Within HSE06 hybrid DFT, HAlO2 (Pmn21, no. 31) (+3% (001) biaxial strain, out-of-plane dimension fixed) is found to have a calculated minimum direct energy gap of 7.185 eV. Within HSE06 hybrid DFT, zincblende AlAs (F-43m, no. 216) is found to have a calculated minimum direct energy gap of 2.809 eV. Experiment gives it a smallest direct gap of 2.95 eV (cubic). zincblende ZnTe ((110) in-plane biaxial strain of -0.5%) was studied in HSE06 hybrid DFT, where its calculated minimum direct energy gap equals 2.284 eV. As measured, unstrained ZnTe (F-43m) has a band gap of 2.26 eV (bulk). Within PW91, GaScN2 (R-3m, no. 166) (keeping the ScInN2 lattice) is found to have a calculated minimum direct energy gap of 1.789 eV. Within LAK, Al2In2P3As (P3m1, no. 156) is found to have a calculated minimum direct energy gap of 2.253 eV. Within GW (G0W0 from PBEsol), SrS (Fm-3m) (on the lattice of CaS) is found to have a calculated minimum direct energy gap of 3.689 eV. Experimentally, unstrained SrS (phase not stated) has a smallest direct gap of 4.83 eV (2 K, at X). B1 PbS (at a pressure of 2 GPa) was studied in DFT (PBEsol) (remark: doubtful: the gap is so narrow that the bands may be crossed or inverted), where its calculated minimum direct energy gap equals 0.073 eV. Experiment gives PbS (rocksalt, Fm-3m) at ambient pressure a smallest direct gap of 0.41 eV (300 K, direct). PbPdHf (F-43m, no. 216) (keeping the HfPdSn lattice) was studied in GW (G0W0 from PBE), where its calculated minimum direct energy gap equals 1.492 eV. Within GW (G0W0 from PBE), rocksalt CaO (Fm-3m, no. 225) (ε_[111] = +0.8%, uniaxial) is found to have a calculated minimum direct energy gap of 6.376 eV. Experiment gives unstrained CaO (NaCl structure, Fm-3m) a smallest direct gap of 6.88 eV (2 K, at X). Within GW (G0W0 from LDA), cubic AlP is found to have a calculated minimum direct energy gap of 3.981 eV. Experiment gives AlP (F-43m) a smallest direct gap of 3.62 eV (zincblende, 300 K, excitonic gap, photoluminescence). Within DFT (PBE), Na2HgO2 (I4/mmm) is found to have a calculated minimum direct energy gap of 1.902 eV. GaAl2As3 (I-4m2) was studied in r2SCAN meta-GGA, where its calculated minimum direct energy gap equals 1.742 eV. akimotoite (MgSiO3) (R-3, no. 148) was studied in DFT (PBEsol), where its calculated minimum direct energy gap equals 6.139 eV. As measured, MgSiO3 (enstatite, Pbca) has a band gap of 8.8 eV (300 K, normal-incidence specular reflectance). AlBNAs (R3m, no. 160) was studied in PBE0, where its calculated minimum direct energy gap equals 2.188 eV. rocksalt RbBr (at a pressure of 3 GPa) was studied in PW91, where its calculated minimum direct energy gap equals 4.775 eV. When RbBr (NaCl structure, Fm-3m) at ambient pressure is measured, the band gap is 7.2 eV. InGaN2 (P-4m2, no. 115) was studied in DFT (PBEsol), where its calculated minimum direct energy gap equals 0.318 eV. Measurements on In0.5Ga0.5N (alloy, wurtzite, P63mc) find a band gap of 1.75 eV (film, 295 K, optical absorption). Within DFT (PBEsol), rutile GeO2 (P42/mnm) (+1% biaxial strain in the (001) plane) is found to have a calculated minimum direct energy gap of 1.522 eV. Measurements on unstrained GeO2 (rutile, P42/mnm) find a band gap of 4.68 eV (10 K, optical absorption). CaCl2 (Fm-3m, no. 225) (keeping the SrCl2 lattice) was studied in DFT (PBEsol), where its calculated minimum direct energy gap equals 4.786 eV. Experiment gives unstrained CaCl2 (Pnnm) a band gap of 10.5 eV (single crystal, XPS and quantum yield). Within GW (G0W0 from PBE), AlBNP (P3m1, no. 156) ((0001) in-plane biaxial strain of +0.8%) is found to have a calculated minimum direct energy gap of 2.357 eV. hexagonal diamond Si (P63/mmc, no. 194) (at a pressure of 8 GPa) was studied in HSE06 hybrid DFT, where its calculated minimum direct energy gap equals 1.941 eV. In the lab, Si (phase not stated) at ambient pressure shows a smallest direct gap of 3.4 eV (4.2 K, at Γ point). cubic BAs (F-43m, no. 216) was studied in HSE06@PBE, where its calculated minimum direct energy gap equals 4.096 eV. Experiment gives it a smallest direct gap of 4.12 eV (298 K, ellipsometry). Within HSE06@PBE, chalcopyrite-type NaPN2 (+4.5% (001) biaxial strain, out-of-plane dimension fixed) is found to have a calculated minimum direct energy gap of 5.702 eV. Within GW (G0W0 from PBE), RbLiS (P4/nmm) is found to have a calculated minimum direct energy gap of 4.687 eV. hexagonal Na3Sb (P63/mmc, no. 194) was studied in r2SCAN meta-GGA, where its calculated minimum direct energy gap equals 0.985 eV. Measurements on it find a band gap of 1.1 eV (α).